Computed values

1. PtNi2Ge4 [#166]: MACE-MPA-0 (machine-learned potential) elastic stiffness coefficient c44 54.50 GPa, Poisson's ratio (Voigt–Reuss–Hill average) 0.349, aggregate compressional wave velocity VP 4.435 km s⁻¹, isotropic aggregate VS 2.137 km s⁻¹, elastic-constant Debye temperature TD 285.3 K
2. Ti3Ta3Al2C4 [#164]: PET-MAD-S 1.6 (machine-learned potential) elastic stiffness coefficient c44 143.1 GPa, Poisson's ratio (Voigt–Reuss–Hill average) 0.217, aggregate compressional wave velocity VP 6.204 km s⁻¹, isotropic aggregate VS 3.731 km s⁻¹, elastic-constant Debye temperature TD 522.7 K
3. ordered InP0.75As0.25 [#166]: MACE-MPA-0 (machine-learned potential) elastic stiffness coefficient c44 38.33 GPa, Poisson's ratio (Voigt–Reuss–Hill average) 0.309, aggregate compressional wave velocity VP 4.434 km s⁻¹, isotropic aggregate VS 2.331 km s⁻¹, elastic-constant Debye temperature TD 278.4 K
4. MgYAlSn2 [#156]: PET-OMat-S (machine-learned potential) elastic stiffness coefficient c44 25.68 GPa, Poisson's ratio (Voigt–Reuss–Hill average) 0.281, aggregate compressional wave velocity VP 4.223 km s⁻¹, isotropic aggregate VS 2.330 km s⁻¹, elastic-constant Debye temperature TD 259.2 K
5. ZrAuAl2 [#123]: PET-OMAD-S (machine-learned potential) elastic stiffness coefficient c44 73.08 GPa, Poisson's ratio (Voigt–Reuss–Hill average) 0.282, aggregate compressional wave velocity VP 4.905 km s⁻¹, isotropic aggregate VS 2.702 km s⁻¹, elastic-constant Debye temperature TD 347.8 K
6. Ta4BN [I-4m2]: SevenNet-l3i5 (machine-learned potential) elastic stiffness coefficient c44 61.41 GPa, Poisson's ratio (Voigt–Reuss–Hill average) 0.350, aggregate compressional wave velocity VP 4.695 km s⁻¹, isotropic aggregate VS 2.258 km s⁻¹, elastic-constant Debye temperature TD 312.5 K
7. Ta2W3N5 [#187]: PET-OMat-S (machine-learned potential) elastic stiffness coefficient c44 119.0 GPa, Poisson's ratio (Voigt–Reuss–Hill average) 0.299, aggregate compressional wave velocity VP 5.974 km s⁻¹, isotropic aggregate VS 3.199 km s⁻¹, elastic-constant Debye temperature TD 483.8 K
8. ordered Cd0.75Hg0.25Se0.5Te0.5 [#156]: PET-OMat-S (machine-learned potential) elastic stiffness coefficient c44 12.60 GPa, Poisson's ratio (Voigt–Reuss–Hill average) 0.336, aggregate compressional wave velocity VP 3.087 km s⁻¹, isotropic aggregate VS 1.534 km s⁻¹, elastic-constant Debye temperature TD 159.4 K
9. MgSc2Ag [#225]: HSE06 elastic stiffness coefficient c44 56.31 GPa, Poisson's ratio (Voigt–Reuss–Hill average) 0.262, aggregate compressional wave velocity VP 5.178 km s⁻¹, isotropic aggregate VS 2.941 km s⁻¹, elastic-constant Debye temperature TD 350.2 K
10. Y2Zr3Zn2 [#160]: PET-MAD-S 1.6 (machine-learned potential) elastic stiffness coefficient c44 20.89 GPa, Poisson's ratio (Voigt–Reuss–Hill average) 0.302, aggregate compressional wave velocity VP 4.259 km s⁻¹, isotropic aggregate VS 2.268 km s⁻¹, elastic-constant Debye temperature TD 265.7 K
11. lead telluride [#194]: PBEsol elastic stiffness coefficient c44 38.49 GPa, Poisson's ratio (Voigt–Reuss–Hill average) 0.295, aggregate compressional wave velocity VP 2.915 km s⁻¹, isotropic aggregate VS 1.573 km s⁻¹, elastic-constant Debye temperature TD 161.4 K [lab value: PbTe (Fm-3m): Poisson's ratio 0.26, longitudinal speed of sound 2910 m/s, or 2.91 km/s (300 K, ultrasonic pulse-echo), transverse speed of sound 1610 m/s (300 K, ultrasonic pulse-echo); PbTe (rocksalt, Fm-3m): Debye temperature 168 K (single crystal, calorimetric, thermal relaxation calorimetry)]
12. FeRh3Al2 [#123]: SevenNet-l3i5 (machine-learned potential) elastic stiffness coefficient c44 64.18 GPa, Poisson's ratio (Voigt–Reuss–Hill average) 0.346, aggregate compressional wave velocity VP 4.630 km s⁻¹, isotropic aggregate VS 2.247 km s⁻¹, elastic-constant Debye temperature TD 317.5 K
13. Ir2InSn [#123]: PET-OMAD-S (machine-learned potential) elastic stiffness coefficient c44 57.46 GPa, Poisson's ratio (Voigt–Reuss–Hill average) 0.352, aggregate compressional wave velocity VP 4.202 km s⁻¹, isotropic aggregate VS 2.007 km s⁻¹, elastic-constant Debye temperature TD 262.8 K
14. La3NiAl5 [#189]: SevenNet-0 (machine-learned potential) elastic stiffness coefficient c44 31.80 GPa, Poisson's ratio (Voigt–Reuss–Hill average) 0.331, aggregate compressional wave velocity VP 4.346 km s⁻¹, isotropic aggregate VS 2.184 km s⁻¹, elastic-constant Debye temperature TD 257.7 K
15. ordered Mg0.2Hg0.8Se0.4Te0.6 [#119]: PET-MAD-S 1.6 (machine-learned potential) elastic stiffness coefficient c44 16.43 GPa, Poisson's ratio (Voigt–Reuss–Hill average) 0.376, aggregate compressional wave velocity VP 2.828 km s⁻¹, isotropic aggregate VS 1.259 km s⁻¹, elastic-constant Debye temperature TD 132.1 K
16. ordered Cs0.5Rb0.5Te0.5Se0.5 [#156]: PET-OMAD-S (machine-learned potential) elastic stiffness coefficient c44 7.26 GPa, Poisson's ratio (Voigt–Reuss–Hill average) 0.275, aggregate compressional wave velocity VP 2.358 km s⁻¹, isotropic aggregate VS 1.314 km s⁻¹, elastic-constant Debye temperature TD 124.3 K